Comparing methods with experiment: volume

C5H7FO4 (P21/c): experiment: 9.04 Å³/atom (120 K, diffraction) | calculated: r2SCAN+rVV10 8.48 Å³/atom
CuC10N2H8Cl4 (P-1): experiment: 13.16 Å³/atom (150 K, diffraction) | calculated: r2SCAN+rVV10 12.33 Å³/atom
KBC3F5 (P21/c): experiment: 12.63 Å³/atom (173 K, diffraction) | calculated: r2SCAN 12.6 Å³/atom
C22H12S4 (P-1): experiment: 10.92 Å³/atom (93 K, diffraction) | calculated: r2SCAN+rVV10 10.7 Å³/atom; vdW-DF2 11.49 Å³/atom; r2SCAN+D3(BJ) 10.75 Å³/atom; HSE06+D3 11.22 Å³/atom; PET-OMat-S+D3(BJ) (machine-learned potential) 10.77 Å³/atom
rock-salt NdSe (Fm-3m): experiment: 25.40 Å³/atom (diffraction); 24.25 Å³/atom (diffraction) | calculated: r2SCAN+rVV10 26.27 Å³/atom; PET-OMat-S (machine-learned potential) 26.74 Å³/atom; MACE-MPA-0 (machine-learned potential) 26.71 Å³/atom; r2SCAN 27.21 Å³/atom; PBE 27.45 Å³/atom; PBE+U 26.69 Å³/atom
C10H4Br2N4S4 (P21/c): experiment: 15.41 Å³/atom (296 K, diffraction) | calculated: HSE06+D3(BJ) 14.99 Å³/atom; LDA 13.83 Å³/atom; r2SCAN+rVV10 14.78 Å³/atom; rVV10 14.94 Å³/atom; r2SCAN+D3(BJ) 14.82 Å³/atom; r2SCAN+D4 15.09 Å³/atom
K3Co(CN)6 (P21/c): experiment: 18.09 Å³/atom (293 K, diffraction); 18.50 Å³/atom (diffraction) | calculated: r2SCAN 17.95 Å³/atom
Er2Te4O11 (C2/c): experiment: 14.23 Å³/atom (diffraction) | calculated: r2SCAN 14.26 Å³/atom; HSE06 14.43 Å³/atom
C16H16N2O10Zn (P1): experiment: 9.56 Å³/atom (293 K, diffraction) | calculated: r2SCAN+rVV10 9.1 Å³/atom
cubic SrTiO3 (Pm-3m): experiment: 11.85 Å³/atom (diffraction) | calculated: PBE+rVV10L 12.15 Å³/atom; MS2 12 Å³/atom; LDA 11.52 Å³/atom; PBE 12.24 Å³/atom; PBE0 11.81 Å³/atom; r2SCAN 11.96 Å³/atom; PBEsol 11.82 Å³/atom; HSE06 11.82 Å³/atom
RbDyS2 (R-3m): experiment: 27.22 Å³/atom (293 K, diffraction) | calculated: r2SCAN+rVV10 26.84 Å³/atom
C6H4BrN3O4 (P21/c): experiment: 11.56 Å³/atom (173 K, diffraction) | calculated: r2SCAN+rVV10 11.03 Å³/atom